According to DFT (PBE), AlMnSi (P3₁12) (no spin) has an average volume per atom of 12.2 A^3/atom. At the r²SCAN+rVV10 level, Mn₂BaSb₂ (I4/mmm) shows an average volume per atom of 27.6 A^3/atom. At the r2SCAN meta-GGA level, NiLa₃As₅ (P6₃/mcm) shows an average volume per atom of 22.9 A^3/atom. At the r²SCAN+U level, NiO (P63/mmc) shows an average volume per atom of 9.2 A^3/atom. In experiments on NiO (Fm-3m), the volume is 9.08 Å³/atom (diffraction). At the r²SCAN+U level, ThO2 (Fm-3m) shows an average volume per atom of 14.7 A^3/atom. As measured, it has a volume of 14.57 Å³/atom (diffraction). According to r²SCAN+rVV10, Cs₂GeTe₃ (C2/m) has an average volume per atom of 46.2 A^3/atom. According to r²SCAN+U+rVV10, MoPoCl₂ (C2/m) has an average volume per atom of 27.2 A^3/atom. At the r²SCAN+U+rVV10 level, CoO(OH) (cobalt oxide hydroxide) (P2₁/c) shows an average volume per atom of 7.8 A^3/atom. As measured, CoO(OH) (P63/mmc) has a volume of 7.77 Å³/atom (diffraction). At the r²SCAN+D4 level, Si₂O₃Cl₂ (R3̄) shows an average volume per atom of 19.6 A^3/atom. In the lab, it shows a volume of 20.34 Å³/atom (291 K, diffraction). According to HSE06 hybrid DFT, TaRuAg₂O₆ (R3̄) has an average volume per atom of 11.6 A^3/atom. According to r2SCAN meta-GGA, AlGaCu₂S₄ (I4̄) has an average volume per atom of 18.5 A^3/atom. At the HSE06+D3 level, Fe₂Rb₃Cl₉ (P6₃mc) shows an average volume per atom of 25.3 A^3/atom.